DFT results

Mn$_3$CuK$_2$F$_{12}$ (space group R-3m)
functional: r²SCAN
largest spin moment on one atom: 4.020 μB

Fe$_2$MgO$_4$ (space group Cmcm)
functional: vdW-DF-C09
largest spin moment on one atom: 3.464 μB
experiment: Fe2MgO4 (spinel, Fd-3m): ordered moment = 2.48 μB (for Fe, Fe3+ on octahedral B site, 14 mol% Mg on A sites, neutron diffraction)

GaNiAg$_2$F$_7$ (space group Imma)
functional: r²SCAN
largest spin moment on one atom: 1.760 μB

TaTiO$_4$ (space group Cmmm)
functional: HSE03
largest spin moment on one atom: 0.439 μB

MnP-type FeP, +4.5% biaxial strain in the (001) plane
functional: PBEsol
largest spin moment on one atom: 0.693 μB
energy relative to the unstrained cell: 52.72 meV/atom
mean in-plane stress, positive in tension: 15.83 GPa
experiment: unstrained FeP (MnP type, Pnma): ordered moment = 0.41 μB (for Fe, double helix)

Cr2O3 (space group R-3c)
functional: LDA
largest spin moment on one atom: 2.696 μB
experiment: ordered moment = 2.8 μB (corundum, for Cr, neutron diffraction)

TiCr$_5$La$_3$O$_{14}$ (space group P321)
functional: PBE+U
largest spin moment on one atom: 2.920 μB

Cr$_2$ScLaO$_6$ (space group R3), at 5 GPa
functional: PBE
largest spin moment on one atom: 2.216 μB

ScFeO3 (space group R-3)
functional: PBE
largest spin moment on one atom: 3.691 μB
experiment: ScFeO3 (R3c): ordered moment = 3.71 μB (for Fe, roughly, at 5 K)

ordered MnSe$_{0.75}$Te$_{0.25}$ (space group Pmm2), -1.2% uniaxial strain along [100]
functional: r2SCANh
largest spin moment on one atom: 4.382 μB

Ni3TeO6 (space group R3)
functional: SCAN
largest spin moment on one atom: 1.680 μB
experiment: ordered moment = 2.03 μB (for Ni, neutron powder diffraction)

Re$_2$CrBa$_4$O$_{12}$ (space group R-3m)
functional: PBE+U
largest spin moment on one atom: 2.820 μB

AlCrO$_2$Cl$_2$ (space group Pmm2), +1.5% uniaxial strain along [010]
functional: HSE06
largest spin moment on one atom: 2.933 μB

VHf$_3$O$_8$ (space group Cmmm), on the lattice of Hf3ZrO8
functional: PBEsol
largest spin moment on one atom: 1.082 μB

PbCrLa$_3$O$_8$ (space group Cmcm)
functional: r²SCAN
largest spin moment on one atom: 0.970 μB

T-phase FeBiO$_3$
functional: r²SCAN
largest spin moment on one atom: 3.935 μB
experiment: FeBiO3 (R3c): ordered moment = 3.75 μB (for Fe)